{"compound": "monoclinic RbBSe3", "space_group": "#14", "system": "+0.8% isotropic strain within the (100) plane", "method": "PBE0@PBE", "calculated bandgap energy [eV]": 3.26}
{"compound": "Fe2CdO4 spinel ferrite", "method": "PBE", "remark": "not the ground state", "calculated bandgap energy [eV]": 0.00, "measured": "band gap 2.3 eV (n-type electrode)"}
{"compound": "trigonal Cu6SeS5", "space_group": "#156", "method": "PBE+D3(BJ)", "calculated bandgap energy [eV]": 0.00}
{"compound": "LaZrC4", "space_group": "C2/m", "method": "PBEsol", "calculated bandgap energy [eV]": 0.00}
{"compound": "trigonal Al2Ga3InN6", "space_group": "#156", "system": "+1.2% isotropic strain within the (0001) plane", "method": "PBEsol", "calculated bandgap energy [eV]": 0.93}
{"compound": "monoclinic BiCu4As3S4", "space_group": "#6", "system": "(001) biaxial strain, ε∥ = +1.6%, ε⊥ = 0", "method": "PBEsol", "calculated bandgap energy [eV]": 0.00}
{"compound": "Al3As2Sb", "space_group": "Cm", "method": "HSE06", "calculated bandgap energy [eV]": 1.51}
{"compound": "CaTiO3", "space_group": "Pm-3m", "system": "on the lattice of PbTiO3", "method": "PW91", "calculated bandgap energy [eV]": 1.75, "measured": "unstrained CaTiO3 (Pnma): band gap 3.4 eV (single crystal)"}